First-principles data

Formula & Symmetry & System & Functional & Remark & Result & expt. \\
\hline
Fe2GaN & P21 & - & PET-OMat-S (machine-learned potential) & without LO-TO splitting & ω_max(Γ) 626 cm⁻¹ & - \\
MnP-type NiSi(1 0 0) surface & - & 7.7 Å thick & DFT-LDA & - & calculated Eg 0.00 eV & bulk NiSi (Pnma): band gap 0 eV (a metal, no gap) \\
spinel Co2ZnS4 & - & - & PET-OMat-S (machine-learned potential) & - & volume 16.0 Å³/atom & - \\
MoHfN2 & P-6m2, hexagonal & neutral molybdenum vacancy (VMo), calculated in a cell of 32 atoms & GGA-PBEsol & - & average displacement of first-nearest-neighbor atoms away from the defect site 0.197 Å; greatest distance moved by any host atom 0.357 Å & - \\
Al4GaSb5 & Cm, monoclinic & neutral aluminum vacancy (VAl) (site 1 of 4), 30-atom supercell, elemental reference states & MACE-MPA-0 (machine-learned potential) & - & ΔEf 1.57 eV & - \\
Cs2RbTaO8 & I-42m & As substituting for O (7-fold site), 1 in 16 & r2SCAN+D3(BJ)-ATM & doubtful: it includes the strain energy of another functional's geometry & substitution energy E_sub 2.13 eV & - \\
cubic ZnS(1 1 0) surface & - & 7.6 Å thick & Stillinger-Weber (force field) & - & E_surf 1.19 J m⁻² & - \\
Ta2O5 & Cmmm & (110) surface, 11.1 Å film & GGA-PBE & - & E_surf 0.58 J m⁻² & - \\
cubic Hf3N4 & I-43d, cubic & - & r²SCAN & - & a-axis lattice constant 6.685 Å & a = 6.701 Å (Th3P4 type) \\
alpha-In2CdSe4 & - & - & WC & - & volume 28.1 Å³/atom & - \\
Ni12Fe3Mn & P4/mmm, tetragonal & nickel-site cobalt (CoNi) (site 2 of 5), dopant: Co, 4.17% & GGA-PBEsol & - & N(E) within ~0.4 eV of EF 0.877 states/eV per atom; DOS spin polarization near EF -35.80 %; total spin magnetic moment of the cell 38.79 Bohr magnetons; max. atomic spin moment ms 2.990 Bohr magnetons & - \\
CrF2 & P2_1/c, monoclinic & fluorine-site oxygen (OF), doped with 12.5% oxygen and biaxially strained by -1.2% in the (100) plane & PBE0 & - & calculated widest DOS gap near the Fermi level EF 2.639 eV; calculated E_gap (HOMO-LUMO) 2.639 eV; total spin magnetic moment of the cell 15 Bohr magnetons; max. atomic spin moment ms 3.100 Bohr magnetons & - \\
WGeSi & I4mm, tetragonal & - & r²SCAN & - & N(E) within ~0.2 eV of EF 0.121 states/eV per atom & - \\
Cu2CaO2 & I4_1/amd, tetragonal & - & r²SCAN & - & calculated Eg 1.72 eV & - \\
SnGeO4(1 0 0) surface & P-42_1m, tetragonal & 6.9 Å thick & HSE06@PBE & - & ionization energy 9.29 eV & - \\
AlSb & Cmc2_1, orthorhombic & aluminum-site lead (PbAl), biaxial ε∥ = +1.2% on (11-20), doping level 1/16 & PBE+D3 & doubtful & total spin magnetic moment of the cell 0.129 Bohr magnetons; max. atomic spin moment ms 0.026 Bohr magnetons & - \\
cubic BAs & F-43m & (110) surface, 10.1 Å film & GGA-PBEsol & - & E_surf 1.69 J m⁻² & - \\
GeSb2Se4(10-11) surface & R-3m, rhombohedral & 10.6 Å thick & GGA-PBE & - & E_surf 0.05 J m⁻² & - \\
RhIrO4 & Cmmm, orthorhombic & - & RPBE & - & volume 11.0 Å³/atom & - \\
SnSi2Ge3(1 0 0) surface & I-4m2, tetragonal & film thickness: 6.1 Å, termination: H & GGA-PBEsol & - & ionization energy 4.47 eV & - \\
Cd2PCl & P3m1 & (11-20) surface, 8.6 Å film & GGA-PBE & - & ionization energy 5.31 eV & - \\
CsRbNi2Cl6 & P-6m2 & - & GGA-PBE & - & incompressibility 15 GPa & - \\
Ni4CoFe3B4 & Amm2, orthorhombic & - & LAK & - & magnetic moment 0.82 μB per atom & - \\
ZrHfN2(1 1 0) surface & P4/mmm, tetragonal & 4.6 Å thick & PET-MAD-S 1.6 (machine-learned potential) & - & E_surf 1.56 J m⁻² & - \\
rock-salt MgS & Fm-3m & (001) surface, 15.5 Å film & GGA-PBEsol & - & ionization energy 5.48 eV & - \\
MoB4(1 1 0) surface & Immm, orthorhombic & 10.2 Å thick & GGA-PBE & - & WF 5.03 eV & - \\
BiSbSe2Te & R3m, rhombohedral & - & PBE+D3(BJ) & - & CBM effective mass 0.12 m0 & - \\
GeBiSbTe4 & R3m, rhombohedral & 2D form, layer count 1 & r2SCAN+rVV10 & doubtful: it includes the strain energy of another functional's geometry & cleavage energy Ecl 0.29 J m⁻² & - \\
W3MoSi8 & Pmmm & Ge substituting for Si (next to 1 Mo, 5 Si and 4 W), 1 in 16 & GGA-PBE & - & substitution energy E_sub 0.71 eV & - \\
MoVO2(10-10) surface & P-3m1, trigonal & 4.7 Å thick & GGA-PBE & doubtful: the cells may differ in a second way, such as a distortion that only some of them made, so their differences needn't come from the stated change & N(E) within ~0.2 eV of EF 0.419 states/eV per atom & - \\
HfSnSe4 & Imma & - & GGA-PBEsol & doubtful: it includes the strain energy of another functional's geometry & formation energy per atom -0.77 eV atom⁻¹ & - \\
MoW3Se6Te2 & P3m1, trigonal & neutral tellurium antisite on the selenium site (TeSe) (site 3 of 6), calculated in a cell of 36 atoms & PBE+D3(BJ) & - & average displacement of first-nearest-neighbor atoms away from the defect site 0.072 Å; greatest distance moved by any host atom 0.081 Å & - \\